First-principles data

Sn4ZnSe5 [I4/mmm], at 3 GPa by GGA-PBEsol -> cell length a 4.093 angstrom, unit-cell edge length c 28.45 angstrom, volumetric mass density 6.515 g cm⁻³, mean distance to the closest neighbouring atom 2.732 angstrom, minimum first-shell distance around Se 2.550 angstrom, longest center-to-vertex distance in the Se coordination polyhedron 2.972 angstrom
alpha-cesium lead iodide [Pm-3m, cubic], at a pressure of 0.5 GPa by GGA-PBEsol -> cell length a 6.205 angstrom, volumetric mass density 5.010 g cm⁻³, mean distance to the closest neighbouring atom 3.360 angstrom, minimum first-shell distance around Pb 3.103 angstrom, longest center-to-vertex distance in the Pb coordination polyhedron 3.103 angstrom, change in cell volume -2.674 %; vs experiment: CsPbI3 (cubic perovskite, Pm-3m) at ambient pressure: a = 6.289 Å
hexagonal LaRu3Si2 [P6/mmm, hexagonal], uniaxially strained by -3% along [0001] by GGA-PBE -> cell length a 5.777 angstrom, unit-cell edge length c 3.501 angstrom, volumetric mass density 8.176 g cm⁻³, mean distance to the closest neighbouring atom 2.571 angstrom, minimum first-shell distance around Si 2.418 angstrom, longest center-to-vertex distance in the Si coordination polyhedron 2.418 angstrom; vs experiment: unstrained LaRu3Si2 (P6/mmm): a = 5.676, c = 3.558 Å (powder XRD at room temperature)
alpha-lithium aluminate by GGA-PBEsol -> cell length a 2.803 angstrom, unit-cell edge length c 14.19 angstrom, volumetric mass density 3.401 g cm⁻³, mean distance to the closest neighbouring atom 1.962 angstrom, minimum first-shell distance around Li 2.102 angstrom, longest center-to-vertex distance in the Li coordination polyhedron 2.102 angstrom; vs experiment: a = 2.801, c = 14.214 Å (α, NaHF2 type), density = 3.401 g/cm³ (α)
SnPtS2Se2 [P2/m] by PBE+D3(BJ) -> cell length a 5.421 angstrom, b 3.735 angstrom, unit-cell edge length c 6.407 angstrom, volumetric mass density 6.860 g cm⁻³, mean distance to the closest neighbouring atom 2.479 angstrom, lattice angle β of the conventional cell 91.07 degrees
Fe10Si6C [P-31m] by GGA-PBE -> cell length a 6.723 angstrom, unit-cell edge length c 4.698 angstrom
NiAs-type vanadium monosulfide by GGA-PBE -> cell length a 3.169 angstrom, unit-cell edge length c 6.120 angstrom, volumetric mass density 5.179 g cm⁻³, mean distance to the closest neighbouring atom 2.385 angstrom; vs experiment: a = 3.36, c = 5.813 Å (B8_1), density = 4.89 g/cm³ (hexagonal, theoretical density)
orthorhombic AlB7N8 [Imm2, orthorhombic] by r²SCAN+D3(BJ) -> cell length a 2.569 angstrom, b 26.62 angstrom, unit-cell edge length c 4.516 angstrom, volumetric mass density 2.309 g cm⁻³, mean distance to the closest neighbouring atom 1.472 angstrom
monoclinic ordered RuGe0.5Si0.5 [P21, monoclinic] by GGA-PBEsol -> cell length a 4.755 angstrom, b 4.763 angstrom, unit-cell edge length c 4.771 angstrom, volumetric mass density 9.311 g cm⁻³, mean distance to the closest neighbouring atom 2.412 angstrom, lattice angle β of the conventional cell 90.95 degrees
W2MoO9 [P-3m1] by GGA-PBE -> cell length a 5.416 angstrom, unit-cell edge length c 6.632 angstrom, volumetric mass density 5.990 g cm⁻³, mean distance to the closest neighbouring atom 1.913 angstrom
monoclinic ordered Zr0.4Ti0.6N [C2/m, monoclinic], at a pressure of 1.5 GPa by r²SCAN -> cell length a 10.30 angstrom, b 3.103 angstrom, unit-cell edge length c 7.599 angstrom, volumetric mass density 6.218 g cm⁻³, mean distance to the closest neighbouring atom 2.123 angstrom, minimum first-shell distance around Zr 2.190 angstrom
Ru5Cu2Al7 [P4/mmm] by r²SCAN -> cell length a 3.021 angstrom, unit-cell edge length c 20.21 angstrom, volumetric mass density 7.392 g cm⁻³, mean distance to the closest neighbouring atom 2.556 angstrom, minimum first-shell distance around Ru 2.508 angstrom, longest center-to-vertex distance in the Ru coordination polyhedron 3.021 angstrom